Computed values

DFT (r2SCAN) gives La$_2$PdCu$_3$Ge$_4$ [P-4m2, tetragonal] a volume of 18 Å³/atom.
DFT (r2SCAN) predicts that LiMgPd$_2$Al$_2$ [P-3m1, trigonal] has a volume of 15 Å³/atom.
DFT (r2SCAN) predicts that Mg$_2$Al [P-62m, hexagonal] has a volume of 20 Å³/atom.
r2SCAN+rVV10 gives RbEuCl$_3$ [R3c, rhombohedral] a volume of 33 Å³/atom.
DFT (r2SCAN) predicts that Ti8Ru3Pd [P4/mmm] has a volume of 15 Å³/atom.
r2SCAN+U predicts that Na2Ni(PO4)F [P21/c] has a volume of 11 Å³/atom. As measured, it has a volume of 11.46 Å³/atom (293 K, diffraction).
DFT (r2SCAN) predicts that Sr$_3$Al$_2$WO$_9$ [P-3m1, trigonal] has a volume of 11 Å³/atom.
DFT (r2SCAN) predicts that Y$_2$MnSn$_2$ [C2/m, monoclinic] has a volume of 25 Å³/atom.
r2SCAN+U predicts that BaMgTiF$_7$ [P2$_1$/c, monoclinic] has a volume of 13 Å³/atom.
DFT (r2SCAN) predicts that NiRhGe [Pnma] has a volume of 13 Å³/atom.
DFT (r2SCAN) predicts that Sc$_2$FePd$_9$ [P4/mmm, tetragonal] has a volume of 15 Å³/atom.
r2SCAN+U predicts that NaMgNiAtO$_6$ [P312, trigonal] has a volume of 14 Å³/atom.